DFT results

Crystal; Space group; System; Method; Result; experimental value
InAlN2; P3m1; -; DFT-PBEsol; "calculated density 5.463 g cm⁻³; ⟨dNN⟩ 1.953 Å; unit-cell parameter a 3.307 Å; c-axis length 5.449 Å; mean distance between the indium site and the 4 closest atoms 2.116 Å"; -
lead molybdenum germanide PbMo5Ge6; P3m1; -; DFT-PBE; "calculated density 7.593 g cm⁻³; ⟨dNN⟩ 2.631 Å; unit-cell parameter a 3.983 Å; c-axis length 17.87 Å; mean distance between the molybdenum site and the 4 closest atoms 2.592 Å"; -
BVO4; Cmmm; -; DFT-PBEsol; "calculated density 4.260 g cm⁻³; ⟨dNN⟩ 1.725 Å; unit-cell parameter a 5.933 Å; c-axis length 2.535 Å; mean distance between the boron site and the 6 closest atoms 1.749 Å"; -
hafnium zirconium titanium nitride HfZrTiN3; C2/m; -; DFT-PBEsol; "calculated density 9.135 g cm⁻³; ⟨dNN⟩ 2.180 Å; unit-cell parameter a 5.438 Å; lattice constant b 9.424 Å; c-axis length 5.419 Å; conventional unit-cell parameter β 109.7 deg"; -
antimony thiophosphate (SbPS4); P3m1; -; PBE+D3(BJ); "calculated density 3.848 g cm⁻³; ⟨dNN⟩ 2.489 Å; unit-cell parameter a 3.464 Å; c-axis length 11.67 Å; mean distance between the phosphorus site and the 6 closest atoms 2.390 Å"; -
Ta-Nb compound Ta5Nb; Pmmm; -; DFT-PBE; "calculated density 14.86 g cm⁻³; ⟨dNN⟩ 2.764 Å; unit-cell parameter a 2.787 Å; lattice constant b 4.809 Å; c-axis length 8.315 Å; mean distance between the tantalum site and the 12 closest atoms 2.997 Å"; -
tin monocarbide (SnC); R-3m; -; DFT-PBE; "calculated density 6.358 g cm⁻³; ⟨dNN⟩ 1.890 Å; unit-cell parameter a 3.578 Å; c-axis length 18.48 Å; mean distance between the tin site and the 3 closest atoms 2.242 Å"; -
ruthenium monoarsenide (RuAs); P63mc; -; DFT-r2SCAN; "calculated density 7.253 g cm⁻³; ⟨dNN⟩ 2.351 Å; unit-cell parameter a 3.817 Å; c-axis length 6.388 Å; shortest Ru–X distance (X any atom) 2.351 Å"; -
NaCl-type hafnium(IV) carbide; -; -1% isotropic strain within the (001) plane; DFT-PBE; "calculated density 12.77 g cm⁻³; ⟨dNN⟩ 2.303 Å; d_min(C–first shell) 2.303 Å; longest C–X distance (X = first-shell neighbor) 2.336 Å; out-of-plane strain ε⊥ for the (001) orientation 0.411 %"; unstrained HfC (Fm-3m): density 12.6 g/cm³ (theoretical density)
ordered VS0.5Se1.5; P3m1; -; PBE+D3(BJ); "calculated density 5.660 g cm⁻³; ⟨dNN⟩ 2.433 Å; unit-cell parameter a 3.267 Å; c-axis length 11.77 Å; mean distance between the vanadium site and the 6 closest atoms 2.446 Å"; -
nickel cobalt silicide NiCo2Si6; Immm; -; DFT-PBEsol; "calculated density 5.056 g cm⁻³; ⟨dNN⟩ 2.298 Å; unit-cell parameter a 3.760 Å; lattice constant b 5.334 Å; c-axis length 11.30 Å; mean distance between the nickel site and the 8 closest atoms 2.323 Å"; -
delta-TiH2; Fm-3m; -1.5% biaxial strain in the (110) plane; DFT-PBE; "calculated density 3.841 g cm⁻³; ⟨dNN⟩ 1.901 Å; d_min(Ti–first shell) 1.901 Å; longest Ti–X distance (X = first-shell neighbor) 1.928 Å; out-of-plane strain ε⊥ for the (110) orientation 2.777 %"; unstrained TiH2 (fcc, Fm-3m): density 3.752 g/cm³
RuPtPdNi; Pmmm; -; DFT-PBEsol; "calculated density 14.32 g cm⁻³; ⟨dNN⟩ 2.661 Å; unit-cell parameter a 3.761 Å; lattice constant b 3.765 Å; c-axis length 3.778 Å; mean distance between the ruthenium site and the 12 closest atoms 2.664 Å"; -
ordered Ti0.75Zr0.25Se1.5Te0.5; Pm; -; PBE+D3(BJ); "calculated density 5.868 g cm⁻³; ⟨dNN⟩ 2.594 Å; unit-cell parameter a 6.240 Å; lattice constant b 3.581 Å; c-axis length 12.21 Å; conventional unit-cell parameter β 90.08 deg"; -
cubic perovskite KNiF3; Pm-3m; +1.5% biaxial strain in the (001) plane; DFT-PBE; "calculated density 3.763 g cm⁻³; ⟨dNN⟩ 2.205 Å; d_min(K–first shell) 2.879 Å; longest K–X distance (X = first-shell neighbor) 2.914 Å; out-of-plane strain ε⊥ for the (001) orientation -0.898 %"; unstrained KNiF3 (cubic perovskite, Pm-3m): density 3.986 g/cm³ (298 K, X-ray density)
NaHSO4; P21/c; -; DFT-r2SCAN; "calculated density 2.458 g cm⁻³; ⟨dNN⟩ 1.449 Å; unit-cell parameter a 5.086 Å; lattice constant b 7.510 Å; c-axis length 9.210 Å; conventional unit-cell parameter β 112.7 deg"; "a = 5.147 Å (diffraction, on the paper's own axes); NaHSO4 (P-1): density 2435 kg/m³ (286 K)"